Calculated properties

formula	space group	system	lab value	theory	remark	result
cubic Sn₇Ge	P-43m	under biaxial strain of -0.75% in the (110) plane	-	DFT (LDA)	-	density of states within about 0.2 eV of the Fermi level 0.042 states/eV per atom; energy relative to the unstrained cell 1.057 meV/atom; mean in-plane stress, positive in tension -0.757 GPa
rhombohedral chromium sesquiselenide	R-3	+0.75% [0001] uniaxial strain	unstrained Cr2Se3 (R-3): ordered moment 2.6 μB (for Cr, 6.5 K, quoted from the magnetic structure study of Adachi et al.)	hybrid DFT (HSE06)	-	largest spin moment on one atom 3.057 μB
Sr2MgWO6	Fm-3m	-	Sr2MgWO6 (I4/m): optical gap 3.6 eV (onset of absorption, approximate)	hybrid DFT (HSE06)	-	theoretical smallest direct gap 4.198 eV
cubic triiron tetraoxide	F-43m	-	Fe3O4 (Fd-3m): ordered moment 3.82 μB (for Fe, A site, polarized neutron diffraction)	DFT-PBE	-	density of states within about 0.4 eV of the Fermi level 0.681 states/eV per atom; spin polarisation near the Fermi level -50.59 %; largest spin moment on one atom 3.887 μB
rhombohedral Ga₂SeS	R3m	-	-	PBE0@PBE	-	theoretical smallest direct gap 2.447 eV
Ge5Si3	P3m1	at 1 GPa	-	GFN1-xTB (tight binding)	-	volume 23 Å³/atom
tetragonal Ge₂BC₂	I4/mmm	-	-	DFT-PBEsol	-	volume 12 Å³/atom
monoclinic SnSiO₄	P2₁	cell parameters taken from GeSiO₄	-	DFT-PBE	-	theoretical band gap 2.5 eV
TiAs	Fm-3m	-3% biaxial strain in the (001) plane	-	DFT (r2SCAN)	-	density of states within about 0.2 eV of the Fermi level 0.708 states/eV per atom; mean Fermi velocity 4.798 10⁵ m/s; energy relative to the unstrained cell 36.18 meV/atom; mean in-plane stress, positive in tension -11.61 GPa
Mn2HfTiO6	R3	-	-	DFT (r2SCAN)	doubtful	mean electron mass 2.00 m_e
rhombohedral SbGaAs₂	R3m	-	-	DFT-PBEsol	without LO-TO splitting	top optical phonon 268 cm-1
SnSi3	R3m	+1.5% biaxial strain in the (0001) plane, other dimensions held	-	hybrid DFT (HSE06)	-	theoretical smallest direct gap 0.514 eV
LiLaCdP2	Pmmm	-	-	DFT-PBE	doubtful	density of states within about 0.2 eV of the Fermi level 0.232 states/eV per atom
tetragonal KLiTe	P4/nmm	-	-	HSE03	-	theoretical smallest direct gap 3.006 eV
tetragonal zirconium(IV) oxide	P4₂/nmc	at 2.5 GPa	ZrO2 (P42/nmc) at ambient pressure: volume 11.13 Å³/atom (diffraction)	PET-OMat-S+D3(BJ) (machine-learned potential)	-	volume 11 Å³/atom
cubic Hf₂Co₂₁B₆	Fm-3m	-	-	rVV10	-	density of states within about 0.4 eV of the Fermi level 1.087 states/eV per atom; spin polarisation near the Fermi level -42.88 %; largest spin moment on one atom 1.612 μB
orthorhombic Pb₂TiHfO₆	Amm2	-	-	revPBE	doubtful	mean electron mass 1.06 m_e
tetragonal TlCu₄Se₃	P4/mmm	-	-	r²SCAN+rVV10	doubtful: it includes the strain energy of another functional's geometry	energy of formation -0.2 eV/atom
rhombohedral GaSc₃O₆	R3	under biaxial strain of -1% in the (0001) plane	-	rev-vdW-DF2	-	theoretical smallest direct gap 4.407 eV
cubic lead(II) titanate	Pm-3m	-	PbTiO3 (tetragonal perovskite, P4mm): highest zone-centre phonon 626.8 cm⁻¹ (ceramic, 300 K, unpolarised Raman)	DFT-PBE	without LO-TO splitting	top optical phonon 464 cm-1
orthorhombic SnAsGe₂	Pmm2	-	-	DFT (LDA)	-	volume 21 Å³/atom
GaAl3O6	R32	R32 order with 50% unlike pairs	-	SCAN	doubtful: it includes the strain energy of another functional's geometry	energy relative to the R3 order 7.715 meV/atom
GeSi5N8	I-4	+0.75% biaxial strain in the (100) plane	-	PET-MAD-S 1.6 (machine-learned potential)	-	volume 10 Å³/atom
tetragonal Na₂Zn₂CSe	P4mm	-	-	DFT-PBEsol	-	lowest optical phonon at the zone centre (negative if imaginary) 71.66 cm⁻¹
rhombohedral RuCo₂Ni₂Si₁₀	R-3m	under biaxial strain of +1% in the (0001) plane	-	SevenNet-0 (machine-learned potential)	-	volume 14 Å³/atom
trigonal LiCaCrF₆	P-31c	FM ordering	-	DFT-PBE	-	largest spin moment on one atom 2.702 μB
In₂SeS	-	freestanding sheet	-	PBEsol+D3	-	mean electron mass 0.20 m_e
monoclinic Sr₂HfSnO₆	C2/m	under biaxial strain of -1% in the (001) plane	-	AM05	-	energy relative to the unstrained cell 2.598 meV/atom; mean in-plane stress, positive in tension -2.906 GPa
tetragonal RbLaBi	I4/mmm	-	-	DFT-PBE	-	volume 45 Å³/atom
chalcopyrite AgGaS2	I-42d	-	density 4.702 g/cm³ (298 K), a = 5.755 Å	DFT-PBEsol	-	density 4.788 g/cm³; mean distance to the nearest neighbour 2.342 Å; lattice constant a 5.652 Å; lattice constant c 10.50 Å; mean distance from the S site to its 4 nearest neighbours 2.395 Å
trigonal Ti₂Se₃Te	P3m1	cell parameters taken from Mo₂Se₃Te	-	PBE+D3(BJ)	-	mean distance to the nearest neighbour 2.561 Å; mean distance from the Ti site to its 6 nearest neighbours 2.587 Å
tetragonal Pb₂SnTiO₆	P4/mmm	-	-	DFT-PBE	-	mean electron mass 0.74 m_e